r2SCAN gives Ta41Sb6Se10 (C2) an average surface energy of the equilibrium crystal shape of 0.67 J/m^2, a fractional area of the dominant set of symmetry-equivalent faces on the Wulff polyhedron of 70 %, a flatness of the equilibrium crystal habit of 4.85, an elongation of the Wulff shape of 1.03, a sphericity of the Wulff shape of 0.61 and a formation energy of a 5 nm nanoparticle of -0.119 eV atom⁻¹.
HSE06 predicts that TaFeRuAl (F-43m) has a calculated smallest direct gap of 1.36 eV and a calculated electronic band gap Eg with SOC included of 1.12 eV.
As measured, MgZn3O4 (alloy, P63mc) has a band gap of 3.83 eV (film, optical absorption). HSE06 gives MgZn3O4 (R3m) a calculated smallest direct gap of 2.86 eV.
HSEsol predicts that Ag4MgCd8In3Se15I (Pm) has a formation energy per atom of -0.65 eV atom⁻¹.
When Ga (Cmcm) is measured, the volume is 18.63 Å³/atom (220 K, diffraction). r2SCAN predicts that body-centered tetragonal Ga has an average volume per atom of 17.9 Å³/atom.
r2SCAN predicts that Na3CaMg5Al3P8 (P1) has a mass per unit volume of 2.23 g/cm3, an energy relative to the most stable decomposition products of 10 meV per atom and a cohesive energy of 3.46 eV atom⁻¹.
r2SCAN predicts that a (0001)-oriented surface of Pb2ThO4 (R-3m) has an IP of 4.72 eV.
r2SCAN gives a (110)-oriented surface of BaNiGaO (P4/nmm) (spin polarization neglected) a surface energy σ of 0.93 J/m^2.
r2SCAN predicts that PbLaBiO6 (P312) (element: O) has an O vacancy formation energy E_vac at the surface of -0.44 eV.
r2SCAN gives Ce2Co3Ga (P63/mmc) a largest atom-resolved magnetic moment of 0.93 μ_B, a μ0M of 0.00 T, an unsigned degree of spin polarisation at EF of 0.00 % and an energy of the lowest non-ferromagnetic order relative to the ferromagnetic state of -6 meV per magnetic atom.
r2SCAN predicts that CuS (R-3m) has a net magnetization of 0.00 μ_B/atom.
r2SCAN+rVV10 gives a (010)-oriented surface of HfSb2 (Cmcm) a work function of 4.75 eV.
As measured, SmZnAsO (P4/nmm) has a band gap of 1.9 eV (optical). r2SCAN predicts that SmZnAsO (P4/nmm) (remark: 4f levels left out) has a calculated VBM–CBM gap of 1.35 eV.
r2SCAN gives CsVB2O6 (Cmc21) a net magnetization of 0.00 μ_B/atom.
HSE06+D3 predicts that Li2CO3·H2O (C2/c) has a calculated smallest direct gap of 7.26 eV, a mass per unit volume of 1.90 g/cm3 and an energy relative to the most stable decomposition products of 23 meV per atom.
r2SCAN gives a (210)-oriented surface of MgSnP2 (Pna21) a surface energy σ of 0.79 J/m^2.
r2SCAN gives a (31-1)-oriented surface of WNiB (C2/m) (spin polarization neglected) a work function of 5.11 eV.
r2SCAN+rVV10 predicts that GdO (P3m1) has an average volume per atom of 17.4 Å³/atom.
LDA against the same mixture relaxed again gives RbBa4O4 (I4/m) (compare: mixture) a LDA energy relative to the mixture of competing phases of 103 meV per atom.
r2SCAN gives Ti2TaN3 (P63/mmc) a shear elastic modulus of 212 GPa and an elastic modulus (E) of 520 GPa.
r2SCAN gives a (11-22)-oriented surface of AlW3N6 (P63/mcm) a work function of 5.86 eV.
r2SCAN gives PtIn (P63/mmc) a K0 of 130 GPa.
PET-MAD, by classical dynamics at 300 K gives SrZnSi (P63/mmc) (temperature: 1600) an αL(300 K) from MD with a universal MLIP of 14.0 10⁻⁶/K.
r2SCAN+rVV10 predicts that a (110)-oriented surface of RhPdAuIn2 (Cmmm) has a surface energy σ of 1.48 J/m^2.
r2SCAN predicts that Ti12Si17As7 (Amm2) has an average volume per atom of 15.1 Å³/atom.
r2SCAN gives the (100) surface of CdSc4Hf(AsO4)6 (Imm2) an IP of 7.65 eV.
r2SCAN gives the (010) surface of BaIrAs2 (Cmcm) a work function of 4.21 eV.
r2SCAN+U+rVV10 predicts that Co3Mn4O14 (R3) has an average volume per atom of 10.2 Å³/atom.
r2SCAN predicts that ScHf6TiN10 (P-1) has a net magnetization of 0.00 μ_B/atom.
band alignment in G0W0 (on r2SCAN's bands) gives a (010)-oriented surface of CsGaTi2O6 (Immm) a G0W0 ionization potential of the most stable surface of 4.45 eV and an electron affinity χ of the lowest-energy surface from G_0W_0 of -0.84 eV.
r2SCAN gives a (11-20)-oriented surface of BiScO3 (R3c) (remark: perhaps lowered by a distortion) a surface energy σ of 1.09 J/m^2.
PBEsol predicts that Na6Ba2SrTe6 (R-3) has a K0 of 26 GPa.